{"compound": "O6Pb2RuZr", "space_group": "P4/mmm, No. 123", "method": "WC", "average DOS within approximately ±0.2 eV of the Fermi level [states/eV per atom]": 0.357, "spin polarization near E_F [%]": -21.79, "largest local spin magnetic moment μ_spin [Bohr magnetons]": 1.039}
{"compound": "As2B3GaN2", "space_group": "Cm, No. 8", "method": "PBE+D3(BJ)", "ρ_calc [g cm⁻³]": 4.497, "⟨d_NN⟩ [Å]": 1.676, "unit-cell parameter a [Å]": 15.96, "b-axis length [Å]": 2.577, "lattice constant c [Å]": 5.293, "angle β between the conventional lattice vectors a and c [°]": 108.1}
{"compound": "rock-salt NbC", "space_group": "Fm-3m", "method": "SevenNet-l3i5 (machine-learned potential)", "E_form [eV per atom]": -0.5, "measured": "formation enthalpy -140.7 kJ/mol (298 K)"}
{"compound": "In3Al5N8", "space_group": "P3m1", "system": "+3% uniaxial strain along [0001]", "method": "PET-OMAD-S (machine-learned potential)", "total energy per atom referenced to zero strain [meV/atom]": 9.550, "uniaxial stress σ (positive in tension) [GPa]": 8.459}
{"compound": "Bi2FeO6Ru", "space_group": "R3, No. 146", "method": "GGA-PBE", "volume per atom [Å³ per atom]": 13}
{"compound": "AuCl6K2Y", "space_group": "Fm-3m, No. 225", "method": "GGA-PBE", "computed E_g [eV]": 2.0}
{"compound": "GeScGaSe4", "space_group": "I-4m2", "method": "PET-OMat-S (machine-learned potential)", "volume per atom [Å³ per atom]": 23}
{"compound": "monoclinic silver orthovanadate", "system": "-2.25% isotropic strain within the (001) plane", "method": "PET-OMAD-S+D3(BJ) (machine-learned potential)", "total energy per atom referenced to zero strain [meV/atom]": 2.940, "average in-plane stress (tensile positive) [GPa]": -1.565}
{"compound": "Al2As2Ga3Sb3", "space_group": "Imm2, No. 44", "method": "HSE06@PBE", "computed min. direct gap [eV]": 0.968}
{"compound": "Al3Ni3YZr2", "space_group": "Imm2, No. 44", "method": "LDA", "remark": "doubtful: it includes the strain energy of another functional's geometry", "energy per atom referenced to the Amm2 atomic arrangement [meV/atom]": 1.220}
{"compound": "fcc indium metal", "method": "CHGNet 0.3.0 (machine-learned potential)", "volume per atom [Å³ per atom]": 28, "measured": "In (I4/mmm): volume 26.14 Å³/atom (diffraction)"}
{"compound": "In3GaAs4", "space_group": "R3m", "method": "MACE-MPA-0 (machine-learned potential)", "volume per atom [Å³ per atom]": 28}